Calculated properties

At the PET-OMat-S (machine-learned potential) level, C2 Hf1 Si1 [P6_3mc, hexagonal] shows an arithmetic mean of the Voigt and Reuss shear moduli of 56.61 GPa, an E_Hill of 151.9 GPa, a C11 of 265.2 GPa, a C12 of 104.6 GPa, a C13 of 90.17 GPa and a C33 of 344.8 GPa.
At the PBEsol level, Ba1 Pb1 Se6 V2 [P-6m2, hexagonal] shows a density of electronic states g(E) within roughly 0.2 eV on either side of the Fermi level of 0.784 states/eV per atom, a spin polarisation near the Fermi level of 71.76 % and a maximum local spin moment of 1.089 μB.
At the AM05 level, rock-salt TaC shows a cell volume per atom of 10.9 Å³/atom. Measurements on TaC (Fm-3m) find a volume of 11.04 Å³/atom (diffraction).
According to r2SCAN, TiTaSi4 [F222] (+4.5% uniaxial strain along [100]) has a lattice parameter a of 5.003 Å, a length of lattice vector b of 8.288 Å, a c lattice constant of 8.498 Å, a calculated density of 6.431 g/cm^3, an average nearest-neighbor distance of 2.544 Å and a shortest Ta nearest-neighbour distance of 2.589 Å.
At the PBEsol level, Ti3PdSi4 [Pm] shows a density of electronic states g(E) within roughly 0.2 eV on either side of the Fermi level of 0.691 states/eV per atom.
According to PBEsol+D3(BJ), Cl1 H1 Na2 [R-3m, rhombohedral] ((10-10) biaxial strain, ε = -0.5%) has an energy relative to the unstrained structure of 0.141 meV atom⁻¹ and a ⟨σ∥⟩ (tension positive) of -0.250 GPa.
At the PET-OMat-S (machine-learned potential) level, Ir1 Ni7 Si4 [P-3m1, trigonal] shows a formation energy from the elements of -0.50 eV per atom.
At the PBEsol level, In2GaAlO6 [Cm] (-2% biaxial strain in the (001) plane) shows an effective mass of electrons of 0.22 m_e.
At the PBEsol level, Ni3 Ta1 [Pmmn, orthorhombic] (-3.6% uniaxial deformation along [001]) shows a cell volume per atom of 11.7 Å³/atom. As measured, unstrained Ni3 Ta1 (Pmmn) has a volume of 12.34 Å³/atom (diffraction).
At the SevenNet-0 (machine-learned potential) level, F4 Hg1 Zn1 [Cmmm, orthorhombic] shows a lowest ω_opt(Γ) (< 0 if imaginary) of 27.76 cm-1.
At the r2SCAN level, B2 O12 Sr3 V3 [P-62m, hexagonal] shows a net magnetization of 0.15 μB per atom.
According to revTPSS, K1 O12 P3 Sn4 [R3c, rhombohedral] ((0001) biaxial strain, ε = +1.2%) has a hole eff. mass (directional harmonic avg.) of 2.359 m_e.
According to PBEsol, SrSc2HfO6 [Imm2] (at 16 GPa) has a lattice parameter a of 5.545 Å, a length of lattice vector b of 7.639 Å, a c lattice constant of 5.391 Å, a calculated density of 6.575 g/cm^3, an average nearest-neighbor distance of 2.018 Å and a shortest Sc nearest-neighbour distance of 1.958 Å.
At the PET-OMAD-S (machine-learned potential) level, PbGeP2 [I-42d] shows a C11 of 104.3 GPa, a C12 of 63.17 GPa, a C13 of 37.68 GPa, a C33 of 31.47 GPa and a C44 of 12.05 GPa.
According to PBEsol, SnSi2C3 [I-4m2] (-1.2% biaxial strain in the (001) plane) has a hole eff. mass (directional harmonic avg.) of 0.439 m_e, an energy relative to the unstrained structure of 3.926 meV atom⁻¹ and a ⟨σ∥⟩ (tension positive) of -4.310 GPa.
At the LDA level, CuGaO2 [P3m1] shows a density of electronic states g(E) within roughly 0.2 eV on either side of the Fermi level of 0.398 states/eV per atom and a ⟨vF⟩ of 1.241 10⁵ m/s.
According to LDA, Mo1 N4 Ti4 V3 [Pmm2, orthorhombic] ((010) plane strained biaxially by +3%, remaining dimensions unchanged) has a density of electronic states g(E) within roughly 0.4 eV on either side of the Fermi level of 0.753 states/eV per atom.
According to HSE06@PBE, Ag1 F2 Li1 [Pmn2_1, orthorhombic] has a calculated VBM–CBM gap of 2.93 eV.
At the MACE-MPA-0 (machine-learned potential) level, Cu2O [Pn-3m] (-1.2% biaxial strain in the (001) plane) shows a cell volume per atom of 13.1 Å³/atom. Measurements on unstrained Cu2O (Pn-3m) find a volume of 12.96 Å³/atom (diffraction).
According to MACE-MPA-0+D3(BJ) (machine-learned potential), orthorhombic perovskite KNbO3 (initial space group Amm2) has a cell volume per atom of 13.4 Å³/atom. Experiment gives it a volume of 12.94 Å³/atom (diffraction).
At the MACE-MPA-0 (machine-learned potential) level, Ca1 O6 Pb1 Zr2 [I-42m, tetragonal] shows a formation energy from the elements of -2.96 eV per atom.
At the r2SCAN level, Co6 Ge6 Mg1 [P6/mmm, hexagonal] shows a density of electronic states g(E) within roughly 0.4 eV on either side of the Fermi level of 0.438 states/eV per atom.
According to PBEsol, Ge1 N8 Si5 [Pm, monoclinic] (-1.5% uniaxial deformation along [100]) has a lattice parameter a of 7.581 Å, a length of lattice vector b of 2.954 Å, a c lattice constant of 7.739 Å, a calculated density of 3.569 g/cm^3, an average nearest-neighbor distance of 1.744 Å and a shortest N nearest-neighbour distance of 1.725 Å.
According to PBE, Nb2 Si1 [Fm-3m, cubic] has a compression modulus of 156 GPa.
According to PBE, Ca1 Li2 Si1 [P4/mmm, tetragonal] (ordered, space group P4/mmm, 33% unlike pairs) (remark: doubtful) has a density of electronic states g(E) within roughly 0.4 eV on either side of the Fermi level of 0.532 states/eV per atom.
According to PBE, B2 CoAl (pressure: 6 GPa) has a cell volume per atom of 11.2 Å³/atom.
At the PBE level, As1 Cl6 Cs2 Cu1 [Fm-3m, cubic] (lattice fixed to that of Cs2CuAsBr6) shows an average nearest-neighbor distance of 2.877 Å and a mean Cl-site bond distance (CN = 2) of 2.706 Å.
According to LAK, Cl1 P1 Sb2 [P3m1, trigonal] (pressure: 3 GPa) has a calculated VBM–CBM gap of 0.00 eV.
At the PBE level, a two-dimensional crystal of Mo1 Se1 Te1 (lattice fixed to that of SnTeSe) shows a vacuum work function of 5.00 eV.
At the PBEsol level, RuNiSi [F-43m] shows a calculated density of 7.697 g/cm^3, an average nearest-neighbor distance of 2.361 Å, a lattice parameter a of 5.453 Å and a mean Ru-site bond distance (CN = 4) of 2.361 Å.
At the MACE-MPA-0 (machine-learned potential) level, WP2 [Pa-3] shows a formation energy from the elements of 0.19 eV per atom.
According to r2SCAN, ZrGeC2 [P63mc] (at 6 GPa) has a calculated minimum direct energy gap of 1.336 eV.